Computed values

a (110)-oriented zinc-blende ZnTe surface (t<sub>film</sub> = 13.1 Å) was studied in PBE0@PBE, where its calculated band gap E<sub>g</sub> equals 3.06 eV. When bulk ZnTe (F-43m) is measured, the band gap is 2.26 eV. Within PBE+rVV10L, a (001) thin film of PtCu<sub>2</sub>Al<sub>2</sub> (film thickness ca. 13 Å, Miller indices {110} in the underlying tetragonal lattice, Co substitution at the outermost Cu positions) is found to have a calculated band gap E<sub>g</sub> of 0.00 eV. a (010)-oriented monoclinic ordered Hf<sub>0.5</sub>Zr<sub>0.5</sub>O<sub>2</sub> surface [No. 11] (t<sub>film</sub> = 3.6 Å) was studied in HSE06@PBE, where its calculated band gap E<sub>g</sub> equals 5.54 eV. monoclinic GaScAl<sub>2</sub>B<sub>2</sub>N<sub>6</sub> [No. 8] was studied in vdW-DF-cx, where its calculated band gap E<sub>g</sub> equals 2.10 eV. a (11-20)-oriented rhombohedral Al<sub>4</sub>P<sub>2</sub>AsSb surface [No. 160] (t<sub>film</sub> = 6.1 Å) was studied in HSE06, where its calculated band gap E<sub>g</sub> equals 0.74 eV. Within PBE+D3(BJ), HfZrBr4Cl4 [P2] is found to have a calculated band gap E<sub>g</sub> of 2.91 eV. Within HSE06, a sheet of InSb3Se4S2 is found to have a calculated band gap E<sub>g</sub> of 1.15 eV. a (100)-oriented orthorhombic Si<sub>3</sub>GeSn<sub>2</sub> surface [No. 44] (H-capped slab of thickness 6.2 Å) was studied in PBE, where its calculated band gap E<sub>g</sub> equals 0.90 eV. Within HSE06, an atomically thin sheet of monoclinic CuGaBr<sub>4</sub> [No. 10] (number of layers: 2) is found to have a calculated band gap E<sub>g</sub> of 1.63 eV. Within r2SCAN, InGaAl6As8 [Imm2, no. 44] is found to have a calculated band gap E<sub>g</sub> of 1.45 eV. Within RPBE+D3, Al10As12GaIn [Amm2, No. 38] is found to have a calculated band gap E<sub>g</sub> of 1.45 eV. Within HSE06@PBE, a (010)-oriented monoclinic In<sub>2</sub>GaAl<sub>2</sub>P<sub>5</sub> surface [No. 8] (t<sub>film</sub> = 4.0 Å) is found to have a calculated band gap E<sub>g</sub> of 2.73 eV. Within r2SCAN+D3(BJ), a (010)-oriented monoclinic YIn<sub>2</sub>GaN<sub>4</sub> surface [No. 8] (t<sub>film</sub> = 7.1 Å) is found to have a calculated band gap E<sub>g</sub> of 1.21 eV. A sheet of Mg2H2O3 [P-3m1] (2 layers) was studied in PBEsol+D3, where its calculated band gap E<sub>g</sub> equals 2.87 eV. Within LDA (VWN), an atomically thin sheet of rhombohedral antimony triselenide [No. 166] (number of layers: 2) is found to have a calculated band gap E<sub>g</sub> of 0.22 eV. Experimentally, bulk Sb2Se3 (phase not stated) has a band gap of 1.18 eV (direct). Within HSE06@PBE, orthorhombic CsRbS<sub>3</sub> [No. 36] is found to have a calculated band gap E<sub>g</sub> of 2.45 eV. Within HSE06@PBE, cubic ordered Si<sub>0.75</sub>Ge<sub>0.25</sub>C [No. 215] is found to have a calculated band gap E<sub>g</sub> of 2.45 eV. a (11-20)-oriented trigonal TiW<sub>2</sub> surface [No. 164] (t<sub>film</sub> = 6.7 Å) was studied in PBE, where its calculated band gap E<sub>g</sub> equals 0.00 eV. tetragonal GePb<sub>2</sub> [No. 119] was studied in PBE, where its calculated band gap E<sub>g</sub> equals 0.00 eV. Within PBEsol, an atomically thin sheet of TaMo<sub>3</sub>S<sub>8</sub> is found to have a calculated band gap E<sub>g</sub> of 0.00 eV. Within r2SCAN, a (100)-oriented orthorhombic ordered Ga<sub>0.4</sub>Al<sub>0.6</sub>Sb surface [No. 44] (t<sub>film</sub> = 6.5 Å) is found to have a calculated band gap E<sub>g</sub> of 0.27 eV. Within HSE06@PBE, an atomically thin sheet of orthorhombic GaTeCl [No. 58] (number of layers: 3) is found to have a calculated band gap E<sub>g</sub> of 2.90 eV. a (100)-oriented orthorhombic Sr<sub>2</sub>Pt<sub>2</sub>Cd surface [No. 71] (t<sub>film</sub> = 4.5 Å) was studied in r2SCAN, where its calculated band gap E<sub>g</sub> equals 0.00 eV. Within PBE0@PBE, an atomically thin sheet of monoclinic In<sub>2</sub>Ga<sub>2</sub>SSe<sub>3</sub> [No. 8] (number of layers: 2) is found to have a calculated band gap E<sub>g</sub> of 2.62 eV.